Calculated properties

With PBEsol, we obtain for orthorhombic intermetallic Ti3Rh6In2Sn (space group Immm, no. 71) a density of states within about 0.4 eV of the Fermi energy of 0.453 states/eV per atom, a shear modulus (VRH average) of 82.34 GPa, a VRH-averaged elastic modulus E of 217.5 GPa, a VRH Poisson's ratio of 0.321, a polycrystalline longitudinal elastic wave velocity v_l of 5.566 km s⁻¹ and a polycrystalline transverse sound velocity of 2.859 km s⁻¹.

Calculations on tetragonal intermetallic Y3PdAg2 (space group P4/mmm, no. 123) with WC yield a density of states within about 0.2 eV of the Fermi energy of 0.722 states/eV per atom.

With r²SCAN+rVV10, we obtain for orthorhombic Ni3B2 (nickel boride) (space group Immm, no. 71) (+2% [001] uniaxial strain) a density of states within about 0.2 eV of the Fermi energy of 0.340 states/eV per atom.

Calculations on orthorhombic Cr2AuN (chromium gold nitride) (space group Pmmn, no. 59) with PBEsol (remark: not the ground state; doubtful) yield a frequency of the lowest Γ-point optical mode (negative values denote imaginary frequencies) of -94.75 cm^-1.

With HSE06+D3(BJ), we obtain for monoclinic F2OS (space group P2_1/c, no. 14) (at 1 GPa) a calculated direct band gap of 6.676 eV.

With vdW-DF-C09, we obtain for tetragonal Pb4HgTe5 (lead mercury telluride) (space group I4/mmm, no. 139) (remark: doubtful: it includes the strain energy of another functional's geometry) an E_form of -0.31 eV/atom.

With HSE06, we obtain for trigonal Zr3VIn2C2 (zirconium vanadium indium carbide) (space group P3m1, no. 156) a single-crystal elastic constant C33 of 251.0 GPa, a single-crystal elastic constant C44 of 87.95 GPa, a VRH Poisson's ratio of 0.209, a polycrystalline longitudinal elastic wave velocity v_l of 6.048 km s⁻¹, a polycrystalline transverse sound velocity of 3.668 km s⁻¹ and a Debye temperature (elastic) of 469.9 K.

Calculations on trigonal Pt2Se5TeTi (space group P3m1, no. 156) with rVV10 yield an E_form of -0.52 eV/atom.

Calculations on hexagonal SrAuAs (strontium gold arsenide) (space group P-6m2, no. 187) ((0001) plane strained biaxially by +2.4%) with LAK yield a density of states within about 0.2 eV of the Fermi energy of 0.033 states/eV per atom.

Calculations on Cu2ZnI4 (space group Fmm2) with TPSS (remark: doubtful: it includes the strain energy of another functional's geometry) yield an E_form of -0.34 eV/atom.

Calculations on trigonal intermetallic Co2AlSn2 (space group P-3m1, no. 164) ((10-10) plane strained biaxially by +2%) with PBEsol yield a density of states within about 0.2 eV of the Fermi energy of 0.364 states/eV per atom, a ΔE vs. the undeformed cell of 9.419 meV/atom and a ⟨σ_∥⟩ (tension positive) of 4.703 GPa.

Calculations on F (space group I4/m) with HSE06+D3(BJ) yield a calculated direct band gap of 6.263 eV.

Calculations on triclinic GaInSe3TeZn (space group P1, no. 1) (-1.2% [100] uniaxial strain) with revM06 yield a calculated electronic band gap of 3.42 eV.

With DD-r²SCANH, we obtain for KTaO3 (space group Cmmm) a calculated electronic band gap of 4.31 eV. Measurements on KTaO3 (Pm-3m) find a band gap of 3.4 eV.

With B3PW91, we obtain for tetragonal ordered Si0.125Ge0.875 (space group P-4m2, no. 115) (at 3 GPa) a calculated electronic band gap of 1.34 eV.

Calculations on cubic NaAu3HfTe4 (sodium gold hafnium telluride) (space group P-43m, no. 215) ((001) plane strained biaxially by +2.4%) with HSE06 yield a V/N of 31.9 A^3/atom.

With optPBE-vdW, we obtain for Pt3NiZn (space group Cmcm) (spins ferromagnetic) a density of states within about 0.2 eV of the Fermi energy of 0.911 states/eV per atom, a spin polarisation near the Fermi level of -30.52 % and a largest local magnetic moment (spin contribution) of 0.595 μ_B.

With HSE06, we obtain for rhombohedral CaSnCl6 (calcium tin chloride) (space group R-3, no. 148) (cell parameters taken from CaTiCl6) an average distance from each atom to its closest neighbor of 2.478 Å and a mean distance between the tin site and the 6 closest atoms of 2.437 Å.

With RS-DDH, we obtain for CO2 phase III (at 6 GPa) a calculated electronic band gap of 10.94 eV.

Calculations on tetragonal Ni6Zn2N (nickel zinc nitride) (space group P4/mmm, no. 123) with SevenNet-0 (machine-learned potential) yield an E_form of -0.16 eV/atom.

Calculations on tetragonal intermetallic FeNi2Ga (space group P4/mmm, no. 123) with HSEsol yield a density of states within about 0.2 eV of the Fermi energy of 0.238 states/eV per atom, a spin polarisation near the Fermi level of 7.10 % and a largest local magnetic moment (spin contribution) of 3.199 μ_B.

Calculations on Ti3Ru4Ni2Al3 (space group P-3m1) with PBEsol yield a spin polarisation near the Fermi level of 2.10 % and a largest local magnetic moment (spin contribution) of 0.146 μ_B.

With PBEsol, we obtain for cubic intermetallic Nb6GaPt (space group Pm-3, no. 200) an E_form of -0.33 eV/atom.

Calculations on triclinic CoP4Rh3Sb4 (space group P1, no. 1) with r2SCAN (remark: doubtful) yield a hole effective mass m_h* harmonically averaged over directions of 0.256 m₀.

With LC-ωPBE, we obtain for trigonal CrO8RbSe2 (space group P-3, no. 147) a net spin moment of 0.25 μB per atom.

Calculations on rhombohedral Ba4O3 (barium oxide) (space group R-3m, no. 166) (at 4 GPa) with optB88-vdW yield a density of states within about 0.2 eV of the Fermi energy of 0.338 states/eV per atom.

Calculations on trigonal CdCu7S5Se3 (space group P3m1, no. 156) with PBEsol yield an E_form of -0.20 eV/atom.

Calculations on NbCr3C4 (space group Pm-3m) with PBEsol+SOC yield a density of states within about 0.2 eV of the Fermi energy of 0.962 states/eV per atom, a largest local magnetic moment (spin contribution) of 1.305 μ_B and a maximum absolute site-resolved orbital moment m_orb of 0.016 μ_B.

Calculations on triclinic Al2C6Cl10N2S4 (space group P-1, no. 2) (at 1.5 GPa) with LDA yield a V/N of 18.6 A^3/atom. Experiment gives Al2C6Cl10N2S4 (P-1) at ambient pressure a volume of 22.63 Å³/atom (293 K, diffraction).

With PET-MAD-S 1.6 (machine-learned potential), we obtain for Cd3Sn2SeTe4 (space group Imm2) an E_form of -0.39 eV/atom.

With AM05, we obtain for orthorhombic intermetallic Co3NiIn12 (space group Amm2, no. 38) a density of states within about 0.4 eV of the Fermi energy of 0.477 states/eV per atom.

Calculations on orthorhombic intermetallic TaVW6 (space group Cmmm, no. 65) with HSE06 yield a calculated electronic band gap of 0.00 eV.